NaHg (Fd-3m) | r2SCAN | photon-energy span of the hyperbolic band: 0.00 eV | CIE 1976 a,b chroma: 10 | L*: 83 | colour coordinate a*: -10 | colour coordinate b*: -1 | minimum plasma energy over polarizations: 5.45 eV
NaZnF3 (R3c) | r2SCAN, for one domain at 0 K | absolute c-axis piezoelectric strain coefficient d33: 10.3 pC/N
AgTaO3 (P4/mbm) | r2SCAN | ρ: 9.21 g/cm3 | energy relative to competing phases: 2 meV per atom | cohesive energy (E_coh): 6.10 eV/atom [measured: AgTaO3 (perovskite type): density = 9.244 g/cm³ (X-ray cell volume)]
Ca2MgAl3 (R-3m) | r2SCAN | α_sol (flat surface): 33 % | plasmonic figure of merit −ε′/ε″ at 300 nm: 0.79 | power reflection coefficient at 300 nm: 59 % | light transmittance τv of a layer of thickness 10 nm under daylight illumination: 28 %
Bi2CdS4 (Fd-3m) | r2SCAN | ρ: 5.79 g/cm3 | energy relative to competing phases: 30 meV per atom | cohesive energy (E_coh): 3.00 eV/atom
TlCuMgTe2 (I-4m2) | HSE06 | computed minimum direct band gap: 2.17 eV
MgAgSb (F-43m) | r2SCAN | energy relative to competing phases: 35 meV per atom
Cs3BaF5 (P-6m2) | r2SCAN, of the electrons alone, at long wavelengths | real part of the refractive index: 1.528 | n_max − n_min: 0.021
Y3Ni2 (C2/m) | r2SCAN | V/N: 22.7 Å³/atom [measured: Y3Ni2 (P41212): volume = 23.09 Å³/atom (diffraction)]
CaAu5 (P6/mmm) | PBEsol | ρ: 14.10 g/cm3 | DOS at the Fermi level: 0.30 per eV per atom
RbB2F7 (P21) | r2SCAN | ion-clamped dielectric constant: 1.80
YTh2Pd2 (R-3) | r2SCAN (remark: the magnetic order is undecided) | largest atom-resolved magnetic moment: 0.09 Bohr magnetons | net magnetization: 0.05 T | Fermi-level spin polarization magnitude: 4 % | energy change from FM to the most stable non-FM ordering: 2 meV per magnetic atom
Ba3GeS5 (Pnma) | r2SCAN+rVV10 | magnetic moment per atom: 0.00 μ_B/atom
Cs2Pb2O3 (R-3m) | HSE06 | enthalpy of formation: -1.18 eV/atom
Cs2CuHCl6 (P42/mnm) | r2SCAN+rVV10 | V/N: 26.5 Å³/atom
BeTi3N4 (R3m) | r2SCAN+rVV10, from the optical spectrum | plasma frequency of the conduction electrons: 3.78 eV
LiSn2 (Pbam), NSP calculation | r2SCAN | enthalpy of formation: -0.16 eV/atom
Zn2GeSe4 (P-42m) | r2SCAN+rVV10 | V/N: 23.6 Å³/atom
LiGa2Al2 (I4/mmm) | r2SCAN | magnetic moment per atom: 0.00 μ_B/atom
NaPb2SbS4 (Fmm2) | r2SCAN | computed Eg: 0.97 eV
Ni3CdInS2 (R-3m) | r2SCAN | enthalpy of formation: -0.45 eV/atom
Th3AlSi3H2 (P-62m) | the learned potential PET-MAD, at its own relaxed structure and not DFT's | volume after relaxation with a machine learning potential: 20.20 Å³/atom | formation energy from a machine learning potential at its own optimized geometries: -0.608 eV/atom | MLIP energy above competing phases (MLIP-relaxed structures): 111 meV per atom
celestine (SrSO4) (Pnma) | r2SCAN+rVV10 | computed Eg: 7.01 eV
Tl2SbF5 (P4mm) | vdW-DF-cx | magnetic moment per atom: 0.00 μ_B/atom